Calculated properties

Ti3P (P4_2/n, #86) | r2SCAN meta-GGA | bulk modulus: 150 GPa
Zr2IrZn (P21/m) | r2SCAN meta-GGA | bulk modulus: 136 GPa
TaMnPt2 (I4/mmm, #139) | r2SCAN meta-GGA | bulk modulus: 226 GPa
Sr16Mn7SnMo8O48 (P-1, #2) | r2SCAN+U | bulk modulus: 137 GPa
Ag2GeTe3 (Imm2) | r2SCAN+rVV10 | bulk modulus: 47 GPa
Sm3Co2Ge7 (Cmmm, #65) | r2SCAN meta-GGA | bulk modulus: 102 GPa
Zr5C4 (I4/m, #87) | DFT (PBEsol) | bulk modulus: 194 GPa
TaRuPd2 (P4/mmm) | r2SCAN meta-GGA | bulk modulus: 253 GPa
CaV3O5 (Cmcm) | r2SCAN meta-GGA | bulk modulus: 179 GPa
rock salt yttrium monotelluride (Fm-3m, #225) | r2SCAN+rVV10 | bulk modulus: 69 GPa; vs measured: bulk modulus 67 GPa (powder, high-pressure energy-dispersive XRD)
Nb2As4O15 (P2_1, #4) | r2SCAN meta-GGA | bulk modulus: 33 GPa
Fe3Co2 (R-3m) | r2SCAN meta-GGA | bulk modulus: 194 GPa
ScPdZn (Cmcm) | r2SCAN meta-GGA | bulk modulus: 114 GPa
RhAl31Sb8As24 (R3m) | r2SCAN+rVV10 | bulk modulus: 71 GPa
NaFe6Ge6 (P6/mmm, #191) | r2SCAN meta-GGA | bulk modulus: 109 GPa
DyBi2O4Br (P4/mmm, #123) | r2SCAN meta-GGA | bulk modulus: 75 GPa